We ran HISS on Hf2FePd9 in P-3m1 (remark: not the ground state) and found that its volume is 15.3 Å³/atom.
We ran HSE on Zr2NTe in P6_3/mmc and found that its computed band gap is 0.00 eV.
We ran HISS on RbCO3 in R-3c and found that its volume is 20.4 Å³/atom. In experiments on RbCO3 (P21/c), the volume is 15.37 Å³/atom (diffraction).
When GaSb3STe5 in R3m is calculated with HSE, the computed band gap is 0.00 eV.
We ran GGA-PBEsol on GaPOSeS2 in P1 and found that its shear modulus (Hill average) is 17.79 GPa, its Young's modulus (Hill average) is 42.96 GPa, its highest zone-centre vibration of the computed cell is 940.3 cm⁻¹, its energy of mixing from GaPOS3 and GaPOSe3 in the P1 structure is 1.741 meV/atom, its Poisson's ratio (Hill average) is 0.208 and its longitudinal speed of sound in a polycrystal is 3.787 km/s.
We ran HSE on wurtzite BeS ((0001) biaxial strain, ε_∥ = +2%, ε_⊥ = 0) and found that its computed band gap is 4.88 eV. As measured, unstrained BeS (F-43m) has a band gap of 5.5 eV.
We ran PET-OMAD-S (machine-learned potential) on CuInSe2 in P-4m2 and found that its elastic Debye temperature is 218.0 K. Measurements on CuInSe2 (chalcopyrite, I-42d) find a Debye temperature of 218 K.
When Ti2CoSi in F-43m (on the lattice of Ti2CoGa) is calculated with PBEsol+SOC, the magnetic moment is 0.75 μB/atom.
We ran GGA-PBEsol on Ba2SrTiSn2O9 in P-3m1 and found that its shear modulus (Hill average) is 99.96 GPa, its Young's modulus (Hill average) is 248.9 GPa, its elastic constant C11 is 296.7 GPa, its elastic constant C12 is 96.26 GPa, its elastic constant C13 is 96.64 GPa and its elastic constant C33 is 290.4 GPa.
We ran GGA-PBEsol on Mo3Rh2Cu3 in P-4m2 and found that its resistivity at 300 K is 35.5 μΩ cm.
When Ti2InN in R-3m (same cell size and shape as Hf2InN) is calculated with r²SCAN, the mean distance to the nearest neighbour is 2.407 Å and the mean distance from the Ti site to its 3 nearest neighbours is 2.134 Å.
When Mg3Hf2Ru in P4/mmm is calculated with TM, the volume is 19.9 Å³/atom.
When CsNa2SbSe2S2 in Fmm2 is calculated with r²SCAN, the formation energy is -0.99 eV/atom.
We ran r²SCAN+D4 on BaLaCuO4 in I4mm and found that its density of states within about 0.2 eV of the Fermi level is 0.268 states/eV per atom.
When ZnTiN2 in I-42d is calculated with TASK, the hole mass (harmonic mean over directions) is 0.904 m_e.
When Al4BP5 in R3m (same cell size and shape as Al4BAs5) is calculated with HSE, the computed band gap is 1.51 eV.
We ran optB86b-vdW on Rh3Ru in Pm-3m (same cell size and shape as Rh3Co) and found that its density of states within about 0.2 eV of the Fermi level is 1.140 states/eV per atom and its mean Fermi velocity is 5.398 10⁵ m/s.
We ran BEEF-vdW on Ti2RhN in R-3m and found that its formation energy is -1.14 eV/atom.
We ran GGA-PBEsol on Rh2PdSi2 in P4/mbm and found that its bulk modulus is 235 GPa.
When Sn2SiGe5 in Cm (+1% equibiaxial strain in (001)) is calculated with PET-MAD-S 1.6 (machine-learned potential) (remark: without LO-TO splitting), the highest zone-center phonon is 367 cm-1.
We ran r²SCAN on ScInAl2N4 in P-4m2 ((001) biaxial strain, ε_∥ = +2.4%, ε_⊥ = 0) and found that its computed band gap is 2.19 eV.
We ran GFN1-xTB (tight binding) on In3AlN4 in P-43m (-1% biaxial strain in the (001) plane) and found that its volume is 15.8 Å³/atom.
We ran GGA-PBEsol on Ca2AlCoO5 in P1 (remark: not the ground state) and found that its magnetic moment is 0.33 μB/atom.
We ran r²SCAN on β-Ga2O3 in C2/m (-2% equibiaxial strain in (001)) and found that its computed smallest direct gap is 3.301 eV. Experimentally, unstrained Ga2O3 (β, C2/m) has a smallest direct gap of 4.9 eV (ARPES).
We ran HSE on NiAl4Pb in P4/mmm and found that its lowest optical phonon at the zone centre (negative if imaginary) is 79.94 cm⁻¹.
We ran r²SCAN on InAlAsSb in R3m and found that its lowest optical phonon at the zone centre (negative if imaginary) is 35.06 cm⁻¹.
We ran optPBE-vdW on D03 Cu3Al (remark: without LO-TO splitting) and found that its highest zone-center phonon is 270 cm-1.
When LiAgCdSiSe3Te in P1 is calculated with GGA-PBEsol, the hole mass (harmonic mean over directions) is 0.821 m_e, the shear modulus (Hill average) is 14.78 GPa, the Young's modulus (Hill average) is 39.65 GPa, the Poisson's ratio (Hill average) is 0.342 and the longitudinal speed of sound in a polycrystal is 3.486 km/s.
When Al2P2Se5S in Cm is calculated with r²SCAN+D3(BJ), the density is 3.569 g/cm³, the mean distance to the nearest neighbour is 2.340 Å, the lattice constant a is 16.98 Å, the lattice constant b is 3.418 Å, the lattice constant c is 10.03 Å and the β of the conventional cell is 119.8 °.
We ran GGA-PBEsol on MgCdGe2P4 in I-4 and found that its volume is 22.0 Å³/atom.
We ran PET-OMat-S (machine-learned potential) on Ca4CdAs in P4/mmm and found that its lowest optical phonon at the zone centre (negative if imaginary) is 48.47 cm⁻¹.
We ran MACE-MPA-0 (machine-learned potential) on Zr2PdNi3In2 in P-4m2 (remark: without LO-TO splitting) and found that its highest zone-center phonon is 183 cm-1.